We ran PBE+D3(BJ) on Ga₂S₂Te (I4₁md) (+2.4% biaxial strain parallel to (001), zero out-of-plane strain) and found that its calculated lowest direct band-gap energy E_dir is 2.187 eV.
We ran HSE06@PBE on CsCNS (Pnma) ((001) biaxial strain, ε = +1%) and found that its calculated lowest direct band-gap energy E_dir is 5.389 eV.
When Cd₄Se₃S (P4̄3m) ((001) biaxial strain, ε = -0.5%) is calculated with HSE06@PBE, the calculated lowest direct band-gap energy E_dir is 1.387 eV.
We ran HSEsol on MoWSe₄ (P6̄m2) and found that its calculated lowest direct band-gap energy E_dir is 1.723 eV. In the lab, MoWSe4 (alloy, P63/mmc) shows a smallest direct gap of 1.6 eV (80 K, reflectance).
We ran GW (G0W0 from PBEsol) on ilmenite-type MgGeO₃ (R3̄) and found that its calculated lowest direct band-gap energy E_dir is 6.375 eV. Experiment gives MgGeO3 (Pbca) an optical gap of 5.68 eV (polycrystal, 295 K, diffuse reflectance).
We ran GGA-PBE on Pb2SrZr3O9 (P4/mmm) and found that its calculated lowest direct band-gap energy E_dir is 2.723 eV.
When Ga₄P₂AsSb (I4̄) ((110) biaxial strain, ε = +1.6%) is calculated with GGA-PBEsol, the calculated lowest direct band-gap energy E_dir is 0.469 eV.
We ran HSE06@PBE on AlGaSb₂ (P3m1) (-4.5% biaxial strain parallel to (112̄0), zero out-of-plane strain) and found that its calculated lowest direct band-gap energy E_dir is 0.631 eV.
We ran LAK on ZnMg₂O₃ (P3m1) (P3m1 ordering, 17% unlike pairs) and found that its calculated lowest direct band-gap energy E_dir is 2.477 eV.
We ran LAK on RbAg3O2 (P-3m1) (on the lattice of CsAg3O2) and found that its calculated lowest direct band-gap energy E_dir is 1.526 eV.
We ran DFT-LDA on Ga₄SbAs₂P (P4̄2m) (remark: doubtful: the gap is so narrow that the bands may be crossed or inverted) and found that its calculated lowest direct band-gap energy E_dir is 0.140 eV.
We ran HSE06 hybrid DFT on a nanosheet of Ge₂SbAlS₅ (strained -1.6% along both in-plane axes) and found that its calculated lowest direct band-gap energy E_dir is 1.045 eV.
When AlAgSi₂N₄ (I4̄) is calculated with r2SCAN meta-GGA, the calculated lowest direct band-gap energy E_dir is 3.005 eV.
When cubic SrCl₂ (constrained to the BaCl₂ lattice) is calculated with RPBE, the calculated lowest direct band-gap energy E_dir is 5.140 eV. In experiments on unstrained SrCl2 (Fm-3m), the band gap is 7.5 eV (Cl K and L2).
We ran GW (G0W0 from PBE) on HfSiO₄ (I4̄m2) ((001) biaxial strain, ε = +1.5%) and found that its calculated lowest direct band-gap energy E_dir is 6.335 eV.
When B1 AlN is calculated with revPBE, the calculated lowest direct band-gap energy E_dir is 5.418 eV. Measurements on AlN (F-43m) find a smallest direct gap of 5.93 eV (film, spectroscopic ellipsometry).